Computed values

1. ordered In0.5Al0.5Sb [I-42d], (001) biaxial strain, ε∥ = +3%, ε⊥ = 0: GGA-PBEsol lowest zone-centre optic mode frequency (negative when imaginary) 49.64 1/cm
2. Cu2GaAl2 [P3m1], under 6 GPa: LDA (VWN) N(E) within ~0.2 eV of EF 0.280 states/eV per atom
3. InAl5 [C2/m]: SevenNet-0 (machine-learned potential) (remark: doubtful: it relaxed to a cell whose proportions differ from the given one's by over 8%) K0 50 GPa
4. hexagonal boron nitride, +1.6% strain along [11-20], no Poisson relaxation: LDA energy difference ΔE with respect to the unstrained lattice 6.090 meV per atom, uniaxial tensile stress (negative in compression) 14.17 GPa
5. Ge2CSe6 [C222]: GGA-PBE E_form 0.29 eV atom⁻¹
6. defect chalcopyrite zinc indium selenide: GGA-PBEsol D_calc 5.483 g/cc, average nearest-neighbor distance 2.501 Å, a-axis lattice constant 5.676 Å, unit-cell parameter c 11.48 Å, average distance from the Se site to its 3 nearest neighbors 2.556 Å; vs expt.: density = 5.44 g/cm³ (defect chalcopyrite), a = 5.711, c = 11.42 Å (defect chalcopyrite, 298 K)
7. NbMoN2 [P6_3/mmc], (0001) in-plane biaxial strain of -1.5%: PET-OMAD-S (machine-learned potential) energy difference ΔE with respect to the unstrained lattice 9.391 meV per atom, average in-plane stress (tensile positive) -10.22 GPa
8. hexagonal diamond Si [P63/mmc]: GGA-PBEsol Voigt–Reuss–Hill shear modulus 60.71 GPa, modulus of elasticity (Hill average) 149.8 GPa, E − E(diamond structure) 9.20 meV per atom, Poisson's ratio from the Hill-averaged bulk and shear moduli 0.234, Vickers hardness (empirical model) 9.167 GPa; vs expt.: Si (Fd-3m): shear modulus = 64.1 GPa, Poisson's ratio = 0.23 (substrate), Vickers hardness = 12 GPa; Si (phase not stated): Young's modulus = 165 GPa (melt-infiltrated phase in SiC/SiC composite matrix, nanoindentation)
9. W2S3Se, sheet: r²SCAN (remark: doubtful) electron affinity 3.70 eV
10. ordered W0.25Mo0.75Te2 [Pmm2], (010) biaxial strain, ε∥ = +1.6%, ε⊥ = 0: LDA computed band gap 0.69 eV
11. TiGeSi4N8 [F-43m]: GGA-PBE (remark: doubtful) directional harmonic mean hole mass ⟨1/mh*⟩⁻¹ 1.217 m0
12. KTi2TaO6 [P4mm], under 10 GPa: GGA-PBE (remark: not the ground state) N(E) within ~0.2 eV of EF 0.209 states/eV per atom, spin polarization around the Fermi energy 68.77 %, maximum atom-resolved spin moment 1.005 μ_B